Simulation summary

| crystal | space group | system | theory | remark | result | experiment |
|---|---|---|---|---|---|---|
| cubic SnMn | P213, cubic | - | GGA-PBEsol | - | lowest zone-center optical phonon frequency (negative if imaginary) 99.35 1/cm | - |
| tetragonal AlAg2 | I4/mmm, tetragonal | - | r²SCAN+rVV10 | - | calculated Eg 0.00 eV | - |
| tetragonal ZnCuCd2O4 | P-42m, tetragonal | - | PBEsol+SOC | - | net magnetization 0.12 Bohr magnetons per atom | - |
| monoclinic AuGeAs2 | C2/m, monoclinic | (010) plane strained biaxially by -0.75% | HSE | - | electronic DOS in a window of about ±0.2 eV centered on the Fermi energy 0.246 states/eV per atom; avg. Fermi velocity vF 10.46 10⁵ m/s; strain-induced change in total energy 0.994 meV atom⁻¹; mean in-plane stress σ∥ (positive = tensile) -1.181 GPa | - |
| cubic Ni7Mn | Fm-3m, cubic | (001) plane strained biaxially by -0.75% | MEAM (force field) | - | lowest zone-center optical phonon frequency (negative if imaginary) 154.0 1/cm | - |
| InGa2BP4 | R3m | - | DFT-LDA | - | atomic volume 18.7 A^3/atom | - |
| trigonal BiSnIn2Ag | P3m1, trigonal | - | r²SCAN | - | atomic volume 27.6 A^3/atom | - |
| monoclinic FeV | P21/m, monoclinic | - | CHGNet 0.3.0 (machine-learned potential) | not the ground state | atomic volume 12.1 A^3/atom | FeV (Pm-3m): volume = 12.32 Å³/atom (diffraction) |
| rhombohedral In3C2 | R-3m, rhombohedral | - | PET-OMAD-S (machine-learned potential) | - | atomic volume 16.0 A^3/atom | - |
| trigonal Zn2CaO3 | P31m, trigonal | - | GGA-PBEsol | without LO-TO splitting | maximum zone-center phonon frequency (no LO-TO splitting) 568 1/cm | - |
| Fe2PdPtNi4B4 | Amm2 | - | WC | - | net magnetization 0.35 Bohr magnetons per atom | - |
| monoclinic ThSrBr6 | C2/m, monoclinic | at the lattice parameters of CaThBr6 | rVV10 | - | lowest zone-center optical phonon frequency (negative if imaginary) 16.97 1/cm | - |
| cubic Sn2Pd | Fm-3m, cubic | uniaxial strain ∥ [001]: +3%, transverse dimensions constant | PET-OMAD-S (machine-learned potential) | - | strain-induced change in total energy 6.633 meV atom⁻¹; uniaxial stress (+ tensile, − compressive) 3.056 GPa | - |
| monoclinic Sr3Ba3AsP2Br3 | Cm, monoclinic | - | r²SCAN | - | ρ 4.137 g/cm3; mean nearest-neighbor separation 3.154 Å; cell length a 7.979 Å; lattice parameter b 13.82 Å; lattice constant c 8.103 Å; conventional unit cell angle β 109.2 deg | - |
| L11 PtPd | R-3m | - | RPA@r²SCAN | - | formation enthalpy -0.08 eV/atom | - |
| orthorhombic Pb3BaTe4 | Cmmm, orthorhombic | - | PET-OMAD-S (machine-learned potential) | - | atomic volume 35.7 A^3/atom | - |